When Fe3Zr (P63/mmc) is calculated with r²SCAN+rVV10, the average volume per atom is 14.2 Å^3/atom.
When NbO2F (Cc) is calculated with HSE, the calculated min. direct gap is 4.19 eV. In the lab, NbO2F (ReO3 type, Pm-3m) shows an optical gap of 3.1 eV (diffuse reflectance).
When the (110) surface of Ta2Pt3S8 (Pbam) is calculated with r²SCAN+rVV10, the valence band maximum below the vacuum level is 5.58 eV.
We ran r²SCAN on PdNd2O4 (Cmce) and found that its formation energy from the elements is -2.80 eV/atom.
When copper barium tin selenide (Ama2) is calculated with HSE, the calculated min. direct gap is 1.54 eV. In the lab, it shows a band gap of 1.72 eV (orthorhombic).
We ran HSE on stannite SnBeCu2Se4 and found that its calculated min. direct gap is 0.62 eV and its calculated E_gap with SO coupling is 0.54 eV.
When GaCuPd4 (Cmmm) is calculated with r²SCAN, the modulus of rigidity is 57 GPa and the E-modulus is 154 GPa.
We ran the study of a defect in HSE06 (with r²SCAN+rVV10's lattice and size correction) on interstitial C in 2H-WS2 (P63/mmc) and found that its E_A − E_VBM of the defect (HSE06) is 0.78 eV and its HSE06 trap depth of the deepest defect level, relative to the nearest band edge is 0.78 eV.
When the (001) surface of RbAu2Bi4 (P42/mnm) is calculated with r²SCAN+rVV10, the surface formation energy is 0.48 J m-2.
We ran r²SCAN+rVV10 on the (010) surface of TiP2S6 (Fdd2) and found that its surface formation energy is 0.37 J m-2.
When stannous oxide (Cmce) is calculated with rev-vdW-DF2, the formation energy from the elements is -1.29 eV/atom. As measured, SnO (romarchite, P4/nmm) has a formation enthalpy of -285.8 kJ/mol.
When Al8SbAs7 (F-43m) is calculated with r²SCAN, the calculated band gap is 1.37 eV.
We ran r²SCANh on spinel cobalt gallate and found that its calculated band gap is 3.02 eV. When it is measured, the optical gap is 3.55 eV (single crystal, melt-grown bulk, ellipsometry).
When Ba4P2O (Cmce) is calculated with r²SCAN+rVV10, the ρ is 4.74 g/cm3, the ΔE vs. competing phases is -14 meV/atom and the atomization energy per atom is 4.41 eV/atom.
We ran HSEsol on Bi15Ba8PO48 (P312) and found that its magnetization M is 0.00 μ_B/atom.
When Ti2Sc2N3 (C2/m) is calculated with r²SCAN, the average surface energy of the equilibrium crystal shape is 1.479 J m-2, the dominant facet family's share of the equilibrium crystal shape (ECS) area is 36 %, the flatness of the equilibrium crystal shape is 1.04, the elongation of the Wulff shape is 1.04, the sphericity of the Wulff shape is 0.84 and the nanoparticle formation energy (size 5 nm) is -1.620 eV/atom.
When ilmenite-type calcium tin oxide is calculated with r²SCAN+rVV10, the bulk elastic modulus is 142 GPa. When CaSnO3 (Pnma) is measured, the bulk modulus is 166 GPa (powder, ultrasonic interferometry).
We ran HSE on kesterite ZnAg2GeS4 and found that its calculated min. direct gap is 2.17 eV, its ρ is 4.59 g/cm3 and its ΔE vs. competing phases is -19 meV/atom. Measurements on ZnAg2GeS4 (tetragonal) find a density of 4.6799 g/cm³ (calculated from X-ray lattice parameters). Measurements on ZnAg2GeS4 (tetragonal, I-42m) find a band gap of 2.5 eV.
We ran r²SCAN on the (201) surface of ErRhGe (Pnma) and found that its surface formation energy is 1.55 J m-2.
We ran r²SCAN on the (411) surface of Au8Cu (I4/mmm) and found that its work function Φ is 5.12 eV.
We ran r²SCAN+rVV10 on Y6As5Te (C2/m) and found that its modulus of rigidity is 56 GPa and its E-modulus is 137 GPa.
We ran r²SCAN+rVV10 on VInCl3 (P63cm) and found that its bulk elastic modulus is 26 GPa.
We ran the study of a defect (r²SCAN+rVV10, against HSE06's band edges) on the point defect Sb_{Te} in GeAs4Te7 (P-3m1) and found that its ΔE_f of the defect at midgap under optimal growth conditions for its formation is 0.43 eV.
When the point defect N_{i} in L13 CuPt3 is calculated with r²SCAN, the binding energy (BE) of one additional N atom is -2.63 eV, the V(host + one N atom) − V(host) is 9.4 Å3 and the change in the cell's net magnetic moment due to a single nitrogen interstitial is 0.00 Bohr magnetons.